Task: estimate the MACE-MPA-0 (machine-learned potential) result for Al2BaO6Ti in R3, #146 (R3 atomic arrangement with 67% mixed pairs).
Answer: volume 13.9 Å³/atom

Q: What does r²SCAN give for Au4Nb in R-3m, #166?
A: The calculated bandgap is 0.00 eV.

Q: What does r²SCAN give for CuIrMo4TaW in Pmm2, #25 (remark: doubtful: the average over energy may be far from the value at the Fermi level itself, and can even change the other way)?
A: The mean density of states in a window of roughly ±0.2 eV centred on EF is 1.084 states/eV per atom.

Task: estimate the HSE06+D3 result for C6H6N4O2 in P-1, #2 (biaxially strained by +1.5% in the (001) plane).
Answer: calculated bandgap 3.97 eV

Task: estimate the r²SCAN result for V6AgAu in Pm-3.
Answer: calculated density 8.912 g/cm^3, mean nearest-neighbour distance 2.480 angstrom, lattice constant a 4.845 angstrom and V-site bond length averaged over the 14 nearest neighbours 2.815 angstrom

Task: estimate the r²SCAN result for B12Ta in Fm-3m, #225.
Answer: mean density of states in a window of roughly ±0.4 eV centred on EF 0.120 states/eV per atom, Hill-averaged shear modulus GH 183.4 GPa, polycrystalline Young's modulus (Hill) 441.9 GPa, elastic modulus C11 397.3 GPa, elastic modulus C12 175.1 GPa and elastic modulus C44 256.7 GPa

Task: estimate the OFR2 result for GaInRh8Sc4Zn2 in I4/mmm, #139.
Answer: mean density of states in a window of roughly ±0.4 eV centred on EF 0.333 states/eV per atom

Q: What does GGA-PBEsol give for AlCLi in P6_3/mmc, #194?
A: The calculated density is 2.182 g/cm^3, the mean nearest-neighbour distance is 2.179 angstrom, the lattice constant a is 3.381 angstrom, the cell length c is 7.060 angstrom and the Al-site bond length averaged over the 3 nearest neighbours is 1.952 angstrom.

Q: What does PET-OMat-S (machine-learned potential) give for BLiSe2 in I-42d, #122?
A: The lowest zone-center optical phonon frequency (negative if imaginary) is 82.89 1/cm.

Q: What does HSE06 give for FeLaO3 in R-3c, #167?
A: The largest single-site spin moment (m_max) is 4.247 μ_B.
As measured, FeLaO3 (orthorhombic perovskite, Pnma) has an ordered moment of 4.6 μB (for Fe).

Q: What does r2SCAN+D3(BJ)-ATM give for AsBePRb4 in P1, #1?
A: The electron effective mass is 0.30 m_e.

Task: estimate the LDA result for Cl3I in P-1, #2 (P = 1 GPa).
Answer: hole eff. mass (directional harmonic avg.) 2.030 m_e